Compound	Space group	Case	Theory	Remark	Volume per atom [A^3/atom]	experimental value
AuNiSnBi	P3m1	-	GGA-PBEsol	-	20.6	-
Ba3SnNb2O9	P-3m1	-	SevenNet-l3i5 (machine-learned potential)	-	16.1	-
ordered GaTe0.25Se0.25S0.5	P3m1	-	PBE+D3(BJ)	-	24.4	-
V5B2Si	I4/mcm	-2% biaxial strain in the (001) plane	GGA-PBEsol	-	10.7	unstrained V5B2Si (I4/mcm): volume 11.38 Å³/atom (diffraction)
CdSc2SnO6	P-6m2	6 GPa	r²SCAN	-	12.6	-
zircon-type hafnium(IV) silicate	-	-	PET-OMAD-S (machine-learned potential)	-	10.7	volume 10.73 Å³/atom (diffraction)
BiRuO3	R3c	ε_[0001] = +1.2%, uniaxial	r²SCAN	-	12.2	-
ordered NaBr0.75Cl0.25	Pm-3m	-	r²SCAN	-	25.2	-
SiGe2	P-6m2	-	PET-MAD-S 1.6 (machine-learned potential)	-	21.9	-
ordered Si0.625Ge0.375	P-43m	ε_[110] = -0.75%, uniaxial	Tersoff (force field)	-	20.9	-
La3FeAl2O9	P4/mmm	(001)-plane biaxial strain: +1.6%	PET-OMat-S (machine-learned potential)	-	11.5	-
CsInMo2O8	P-3m1	-	GGA-PBEsol	-	20.0	-
PbZn3Se2Te2	R3m	-	PET-MAD-S 1.6 (machine-learned potential)	-	30.2	-
TiIr2NbO8	Cmmm	at 4 GPa	GGA-PBE	-	11.0	-
HgInSSe	P-6m2	-	PBE+D3(BJ)	-	27.3	-
InAlAsSb	P3m1	at 4 GPa	CHGNet 0.3.0 (machine-learned potential)	doubtful: it relaxed to a cell whose proportions differ from the given one's by over 8%	26.7	-
MgZn5O6	P-3m1	ε_[11-20] = -2%, uniaxial	PET-OMAD-S (machine-learned potential)	-	9.6	-
Al3GaP4	Cm	+1.2% uniaxial strain along [010]	PET-MAD-S 1.6 (machine-learned potential)	-	20.6	-
half-Heusler yttrium palladium bismuthide	-	ε_[110] = +1%, uniaxial	PET-MAD-S 1.6 (machine-learned potential)	-	25.0	-
Zn2AsI	P3m1	-	LDA	-	26.1	-
D022 NbAl3	I4/mmm	+1.5% biaxial strain in the (001) plane	MACE-MPA-0 (machine-learned potential)	-	15.8	-
Ga2AlSb3	P3m1	-	GGA-PBE	-	30.0	-
Cs4Ge3S3	Fmm2	1.5 GPa	CHGNet 0.3.0 (machine-learned potential)	-	32.9	-
HfMoCN	P-6	8 GPa	GGA-PBEsol	-	11.3	-